| Formula | Space group | System | expt. | Method | Result |
|---|---|---|---|---|---|
| RuTi | R-3m | - | RuTi (Pm-3m): volume = 14.42 Å³/atom (diffraction) | DFT (LDA) | mean atomic volume 13.8 A^3/atom |
| PbGe2 | No. 12 | - | - | hybrid DFT (HSE06) | computed bandgap 0.00 eV |
| CsK2RhCl6 | No. 148 | under 6 GPa pressure | - | hybrid DFT (HSE06) | computed direct gap E_g,dir 3.677 eV |
| Cu2ScInS3Te | No. 1 | - | - | PET-OMat-S (machine-learned potential) | modulus of rigidity (Hill average) 17.92 GPa; E_Hill 48.08 GPa; highest Γ-point phonon frequency of the simulation cell 341.6 cm-1; ν_H 0.342; longitudinal acoustic velocity (polycrystalline average) 4.033 km/s; transverse sound velocity v_t of the polycrystalline aggregate 1.978 km/s |
| BaFe2SbAs | No. 107 | - | - | DFT (PBEsol) | near-Fermi-level density of states (DOS, window half-width ≈ 0.2 eV) 0.779 states/eV per atom; modulus of rigidity (Hill average) 35.94 GPa; E_Hill 92.80 GPa; C11 136.6 GPa; C12 46.93 GPa; C13 62.96 GPa |
| stannite Cu2CdSnS4 | I-42m | - | - | PET-MAD-S 1.6 (machine-learned potential) | minimum optical phonon frequency ω_min at the Γ point (imaginary modes negative) 62.55 cm-1 |
| TiNbAu | No. 129 | - | - | DFT (r2SCAN) | near-Fermi-level density of states (DOS, window half-width ≈ 0.2 eV) 0.880 states/eV per atom; direction-averaged Drude plasma frequency 4.733 eV; intraband plasma energy for polarisation parallel to the basal plane 5.161 eV; unscreened plasma frequency along c 3.732 eV; product of resistivity and electron mean free path, averaged over directions 9.373 10⁻¹⁶ Ω m²; basal-plane ρλ 7.673 10⁻¹⁶ Ω m² |
| LaBi2O4Br | No. 123 | ε_[100] = -0.8%, uniaxial | - | DFT (r2SCAN) | minimum optical phonon frequency ω_min at the Γ point (imaginary modes negative) 52.79 cm-1; direction-averaged optical dielectric constant 5.455; n_avg (long-wavelength limit, mean over directions) 2.336 |